- Hf4ZrS10 [C2/m]: PET-OMat-S+D3(BJ) (machine-learned potential) compression modulus 42 GPa
- cobalt pyrophosphate(010) [P21/c], 4.8-Å-thick slab: DFT (PBEsol) (remark: not the ground state) ionization potential 5.85 eV
- MgSe3Y2(001) [I4/mmm], 8.6-Å-thick slab: HSE12s vacuum work function 2.12 eV
- Pd2SiY(100) [Pnma], 10.9-Å-thick slab: DFT (PBEsol) vacuum work function 4.54 eV
- MgO3Zn2(11-20) [P-3m1], 6.0-Å-thick slab: HISS electron affinity (EA) 3.30 eV
- epsilon-Cu3Sn [Pmmn]: DFT (r2SCAN) lattice parameter a 4.280 Å, unit-cell parameter b 5.477 Å, cell parameter along the c axis 4.788 Å, mass density 9.153 g/cm^3, average nearest-neighbor distance ⟨dNN⟩ 2.609 Å, shortest nearest-neighbor distance 2.578 Å [observed: a = 4.32, b = 5.49, c = 4.74 Å (diffraction, on the paper's own axes), density 8.9 g/cm³ (orthorhombic Cu3Ti type)]
- AlCu4 [I4/m]: DFT (r2SCAN) lattice parameter a 5.751 Å, cell parameter along the c axis 3.608 Å, mass density 7.824 g/cm^3, average nearest-neighbor distance ⟨dNN⟩ 2.556 Å, shortest nearest-neighbor distance 2.555 Å
- TiVSn2S8 [C2/m], neutral Ti interstitial, 24-atom cell: DFT (r2SCAN) density of states within about 0.4 eV of the Fermi energy 0.265 states/eV per atom, spin polarization around the Fermi energy 54.01 %, net spin magnetization integrated over the cell 5.505 μB, max. atomic spin moment ms 1.824 μB
- lead dioxide(100) [C2/m], 7.8-Å-thick slab: DFT (r2SCAN) average nearest-neighbor distance ⟨dNN⟩ 2.132 Å, film thickness measured between the outermost atomic centers 7.101 Å, shortest nearest-neighbor distance 2.116 Å
- AlCu2Mn Heusler alloy, Si_{Al}, 25% Si substitution: HSE12s (remark: doubtful: the k-mesh, or the interpolation on it, may be too coarse) density of states within about 0.4 eV of the Fermi energy 0.262 states/eV per atom, spin polarization around the Fermi energy -13.55 %
- IrRhIn2 [Fm-3m], (110) surface, 6.8 Å film: DFT (PBEsol) vacuum work function 4.81 eV
- Hf8C3N4 [C2/m], Ge substituting for C (site 1 of 2), 1 in 6: OFR2 (remark: doubtful: it includes the strain energy of another functional's geometry) substitution energy 4.34 eV